ordered In0.5Al0.5N (space group Pmn2_1) / RPBE+D3 / calculated smallest valence-to-conduction band gap at the same k-point 1.011 eV; vs experimental value: In0.5Al0.5N (alloy, wurtzite, P63mc): optical gap = 2.56 eV (film, sputtered on sapphire, degenerate n-type 10^20-10^21 cm-3, Burstein-Moss shifted)
In2Si2O7 (space group C2/m), at 6 GPa / DFT (r2SCAN) / calculated smallest valence-to-conduction band gap at the same k-point 3.839 eV
ZrMoO5 (space group Pm), +2% (010) biaxial strain, out-of-plane dimension fixed / PBE0@PBE / calculated smallest valence-to-conduction band gap at the same k-point 3.757 eV
ScPb2NbO6 (space group Amm2), (100) in-plane biaxial strain of +2% / HSEsol / calculated smallest valence-to-conduction band gap at the same k-point 3.773 eV; vs experimental value: unstrained ScPb2NbO6 (alloy, Pm-3m): band gap = 3.2 eV (optical absorption edge)
AlI3, sheet, +2% in-plane biaxial strain / hybrid DFT (HSE06) / calculated smallest valence-to-conduction band gap at the same k-point 3.507 eV
Ti2GeO6 (space group C222), +2.4% strain applied along the [100] axis / GW (G₀W₀@PBE) / calculated smallest valence-to-conduction band gap at the same k-point 6.256 eV
PbZn4Se5 (space group Imm2) / vdW-DF2 / calculated smallest valence-to-conduction band gap at the same k-point 1.531 eV
ordered W0.5Mo0.5O3 (space group P4mm), at 4.5 GPa / PBE0@PBE / calculated smallest valence-to-conduction band gap at the same k-point 2.437 eV
α-Cr2O3, (0001) in-plane biaxial strain of -3% / r²SCAN0 / calculated smallest valence-to-conduction band gap at the same k-point 6.009 eV / maximum spin magnetic moment on a single atom 2.832 μ_B; vs experimental value: Cr2O3 (corundum, R-3c): smallest direct gap = 3.2 eV (film, 300 K, UV-Vis-IR absorption); unstrained Cr2O3 (R-3c): ordered moment = 2.48 μB (for Cr, spherical neutron polarimetry)
ordered Sn0.2Si0.8C (space group P3m1) / DFT (r2SCAN) / calculated smallest valence-to-conduction band gap at the same k-point 2.596 eV
ordered InGa0.5Al0.5S3 (space group P-6m2) / GW (G₀W₀@PBE) / calculated smallest valence-to-conduction band gap at the same k-point 1.251 eV
KBeSb (space group P6_3/mmc) / HSE03 / calculated smallest valence-to-conduction band gap at the same k-point 1.708 eV
ordered In0.5Al1.5O3 (space group Cm), (001) in-plane biaxial strain of +1% / PW91 / calculated smallest valence-to-conduction band gap at the same k-point 3.202 eV
ordered In0.4Ga0.2Al0.4Sb (space group Cm), (001) in-plane biaxial strain of -3% / HSE06@PBE / calculated smallest valence-to-conduction band gap at the same k-point 1.014 eV
Pb5CdTe6 (space group C2/m), +2% axial strain along [100] at fixed cross-section / GLLB-SC / calculated smallest valence-to-conduction band gap at the same k-point 1.428 eV
NbVO5 (space group Cm) / DFT (PBE) / calculated smallest valence-to-conduction band gap at the same k-point 1.938 eV